trigonal AuInO2 (P3m1) by GGA-PBE → density of electronic states g(E) within roughly 0.2 eV on either side of the Fermi level 0.517 states/eV per atom, average vF 1.121 10⁵ m/s
zinc-blende cadmium(II) telluride (F-43m) by GGA-PBEsol → volume per atom 34.2 Å^3/atom; vs measured: volume = 34.01 Å³/atom (diffraction)
rhombohedral ordered InP0.6As0.4 (R3m) by HSE06+D3(BJ) → computed energy band gap 0.62 eV; vs measured: InP0.6As0.4 (alloy, F-43m): band gap = 0.93 eV (film, 4 K, photoluminescence)
PbZrO2Se (P4mm) by AM05 (remark: doubtful) → electron effective mass m* 0.56 mₑ
NbWAsP3 (Cm) by GGA-PBE → density of electronic states g(E) within roughly 0.2 eV on either side of the Fermi level 0.401 states/eV per atom
orthorhombic ordered Hf0.5Zr0.25Ti0.25O2 (C222) by r2SCAN meta-GGA → computed energy band gap 3.43 eV
SrMgSe2 (R-3m), -1.5% biaxial strain in the (0001) plane by GGA-PBEsol → lowest zone-center optical phonon frequency (negative if imaginary) 118.2 cm⁻¹
Ti2NbVO8 (Cm), -2% biaxial strain in the (001) plane by PET-OMat-S+D3(BJ) (machine-learned potential) → volume per atom 12.4 Å^3/atom
trigonal Ge2BiAsTe5 (P3m1), P3m1 atomic arrangement with 30% mixed pairs by rev-vdW-DF2 → E_rel (reference: P3m1 ordering, 20% unlike pairs) 3.589 meV/atom
V2WN3 (P-62c) by LAK → volume per atom 9.3 Å^3/atom
SrZrBi2 (R-3m) by rev-vdW-DF2 (remark: doubtful: it includes the strain energy of another functional's geometry) → formation energy from the elements -0.62 eV/atom
tetragonal ordered Cd0.5Zn0.5O (P-4m2), -0.5% (100) biaxial strain by GGA-PBE → c-axis lattice parameter 4.943 Å, density 6.009 g cm⁻³, mean NN distance 2.065 Å, shortest Cd–X distance (X in the first shell) 2.217 Å, longest center-to-vertex distance in the Cd coordination polyhedron 2.218 Å, strain perpendicular to the (100) plane 0.531 %